Calculated properties

Crystal  Space group  Case  Theory  Remark  Result  measured
monoclinic VFeP₂S₆  No. 5  under 3 GPa pressure  HSE06  -  maximum local spin moment 3.416 μ_B  -
ZrSSe  P3m1  -2.4% uniaxial strain along [11-20]  GFN1-xTB (tight binding)  doubtful: it relaxed to a cell whose proportions differ from the given one's by over 8%  total energy per atom referenced to zero strain 3.020 meV per atom; uniaxial stress (tension positive) -1.768 GPa  -
rhombohedral ScInGa₂O₆  No. 146  -  SevenNet-l3i5 (machine-learned potential)  without LO-TO splitting  highest Γ-point phonon frequency 608 1/cm  -
trigonal LiAgGa₂O₄  No. 156  ε_[0001] = +2.4%, uniaxial  PBEsol  -  total energy per atom referenced to zero strain 2.339 meV per atom; uniaxial stress (tension positive) 2.792 GPa  -
TaPtS₄  -  sheet, ε_biax = +1.5% in plane  PBE  -  D(E) averaged from about 0.2 eV below to about 0.2 eV above EF 0.547 states/eV per atom; total energy per atom referenced to zero strain 4.320 meV per atom; avg. in-plane σ2D (tension > 0) 1.248 N/m  -
D023 ZrAl₃  -  under 4 GPa pressure  r2SCAN  -  unit-cell edge length a 3.955 Å; lattice constant c 17.01 Å; ρ_calc 4.298 g/cm³; mean nearest-neighbor separation 2.798 Å; shortest Al–neighbor distance in the first coordination shell 2.796 Å; distance from Al to its farthest first-shell neighbor 2.981 Å  ZrAl3 (tetragonal, I4/mmm) at ambient pressure: density = 4.1 g/cm³; ZrAl3 (tetragonal, I4/mmm) at ambient pressure: a = 4.01, c = 17.32 Å
tetragonal Ba₂CeWS₆  No. 123  -  PET-OMat-S (machine-learned potential)  -  second-order elastic constant C44 18.96 GPa  -
MgFe2P  Pnma  -  PBE  -  maximum local spin moment 1.790 μ_B  -
rhombohedral In₂Ga₅P₇  No. 160  ε_[11̄00] = +4.5%, uniaxial  PBEsol  -  unit-cell edge length a 4.052 Å; lattice constant c 67.10 Å; ρ_calc 4.276 g/cm³; mean nearest-neighbor separation 2.379 Å; shortest In–neighbor distance in the first coordination shell 2.490 Å; distance from In to its farthest first-shell neighbor 2.540 Å  -
alpha-NaOH  No. 63  -  GW (G0W0 from PBE)  -  calculated lowest direct bandgap 5.879 eV  -
MoSSe  -  sheet, ε_biax = +1.5% in plane  GFN1-xTB (tight binding)  -  minimum optical phonon frequency ω_min at the Γ point (imaginary modes negative) 98.95 1/cm  -
hexagonal Ta₃AlC₂  No. 194  ε_[0001] = +1.5%, uniaxial  LDA  -  calculated electronic band gap 0.00 eV  -
HfSiO4  P321  -  r2SCAN  -  directionally averaged hole effective mass (harmonic mean) 1.540 m₀  -
monoclinic Ta₃VO₁₀  No. 6  at the lattice parameters of Ta₃NbO₁₀  LDA+U  -  calculated electronic band gap 1.76 eV  -
Li16Nb2N8O  R-3  -0.8% biaxial strain in the (0001) plane  HSE06@PBE  -  calculated electronic band gap 4.58 eV  -
GeSi4C4Sn  P3m1  +0.8% biaxial strain in the (11-20) plane  PBE  -  calculated electronic band gap 0.00 eV  -
monoclinic In₃GaAl₂N₆  No. 8  -  r2SCAN  -  calculated lowest direct bandgap 1.179 eV  -
tetragonal Sr₂SbTaO₆  No. 123  under 8 GPa pressure  PBE  -  mean atomic volume 14.0 Å3/atom  -
cubic CsPbBr₃  No. 221  under 1 GPa pressure  GW (G0W0 from PBE)  -  calculated electronic band gap 2.50 eV  -
hexagonal TiHfSi  No. 194  -  LDA  doubtful  D(E) averaged from about 0.2 eV below to about 0.2 eV above EF 0.372 states/eV per atom  -
bcc W  -  -  PBEsol  -  mean atomic volume 15.7 Å3/atom  volume = 15.85 Å³/atom (298 K, diffraction)
tetragonal Mg₂CdZnO₄  No. 123  -  PBEsol  -  unit-cell edge length a 4.402 Å; lattice constant c 4.402 Å; ρ_calc 5.653 g/cm³; mean nearest-neighbor separation 2.201 Å  -
trigonal ZrPt₂Se₆  No. 164  -  GFN1-xTB (tight binding)  doubtful: it relaxed to a cell whose proportions differ from the given one's by over 8%; without LO-TO splitting  highest Γ-point phonon frequency 216 1/cm  -
monoclinic Sc₃InAlN₅  No. 8  -  PBEsol  -  calculated lowest direct bandgap 1.422 eV  -
CaF2-type NiSi₂  -  -  r2SCAN  -  minimum optical phonon frequency ω_min at the Γ point (imaginary modes negative) 318.2 1/cm  -
hexagonal GeSb4Te7  P-3m1  +3% biaxial strain in the (0001) plane, other dimensions held  rev-vdW-DF2  -  mean nearest-neighbor separation 3.075 Å; shortest Sb–neighbor distance in the first coordination shell 3.060 Å; distance from Sb to its farthest first-shell neighbor 3.239 Å  -
orthorhombic HfSi₂O₆  No. 21  under 4 GPa pressure  PBEsol  -  electron effective mass m* 0.56 m₀  -
hexagonal close-packed Zr  -  biaxially strained by +3% in the (101̄0) plane  PBE  -  minimum optical phonon frequency ω_min at the Γ point (imaginary modes negative) 69.56 1/cm  -
tetragonal CsSnCl₂Br  No. 123  -  HSE06@PBE  -  calculated lowest direct bandgap 1.058 eV  CsSnCl2Br (alloy, Pm-3m): band gap = 2.42 eV (diffuse reflectance)
hexagonal Rb₅AgTe₃  No. 189  under 4 GPa pressure  r2SCAN  -  directionally averaged hole effective mass (harmonic mean) 0.921 m₀  -
Pd2GeSi  P21/m  +3% shear strain between [001] and [100]  rSCAN  -  D(E) averaged from about 0.2 eV below to about 0.2 eV above EF 0.280 states/eV per atom  -
tetragonal Sc₆GaC₂Bi  No. 123  -  TPSS  -  D(E) averaged from about 0.2 eV below to about 0.2 eV above EF 0.498 states/eV per atom  -